{"formula": "KCuMoN2", "sg": "P-4m2", "xc": "GGA-PBEsol", "volume [Å³/atom]": 16.2}
{"formula": "AgCuIn", "sg": "P3m1", "xc": "GGA-PBEsol", "volume [Å³/atom]": 16.5}
{"formula": "Co3NiSi8", "sg": "I4/mmm", "case": "+2% biaxial strain in the (001) plane", "xc": "GGA-PBE", "volume [Å³/atom]": 13.2}
{"formula": "Ti6CN5", "sg": "P2/m", "case": "-3% uniaxial strain along [010]", "xc": "r²SCAN", "volume [Å³/atom]": 9.5}
{"formula": "HfTi5N6", "sg": "P-1", "case": "-2.4% biaxial strain in the (100) plane", "xc": "GFN1-xTB (tight binding)", "volume [Å³/atom]": 9.0}
{"formula": "WMoS6", "sg": "P4/mmm", "xc": "r²SCAN", "volume [Å³/atom]": 25.3}
{"formula": "In2Al2As3Bi", "sg": "R3m", "xc": "SevenNet-0 (machine-learned potential)", "volume [Å³/atom]": 28.4}
{"formula": "4H-ZnS", "case": "+0.8% biaxial strain in the (0001) plane", "lab value": "unstrained ZnS (4-layer polytype, P63mc): volume = 19.81 Å³/atom (diffraction)", "xc": "Stillinger-Weber (force field)", "volume [Å³/atom]": 19.9}
{"formula": "GeSi15", "sg": "Amm2", "case": "+1% biaxial strain in the (010) plane", "xc": "GGA-PBEsol", "volume [Å³/atom]": 20.6}
{"formula": "InGaAl2O6", "sg": "Cm", "case": "-0.5% biaxial strain in the (001) plane", "xc": "GGA-PBE", "volume [Å³/atom]": 11.1}
{"formula": "Cd4HgSe2Te3", "sg": "Imm2", "xc": "Stillinger-Weber (force field)", "volume [Å³/atom]": 31.3}
{"formula": "SrFeRu2O6", "sg": "Fm-3m", "xc": "PET-OMat-S (machine-learned potential)", "volume [Å³/atom]": 12.1}
{"formula": "zincite (ZnO)", "case": "-0.8% uniaxial strain along [1-100]", "lab value": "unstrained ZnO (P63mc): volume = 11.90 Å³/atom (298 K, diffraction)", "xc": "GGA-PBE", "volume [Å³/atom]": 12.3}
{"formula": "CaZr2Pb2", "sg": "P4/nmm", "xc": "MACE-MPA-0 (machine-learned potential)", "volume [Å³/atom]": 28.8}
{"formula": "2H-SiGe", "xc": "r²SCAN", "volume [Å³/atom]": 21.4}
{"formula": "Cd2ZnS3", "sg": "Imm2", "xc": "r²SCAN+rVV10", "volume [Å³/atom]": 23.0}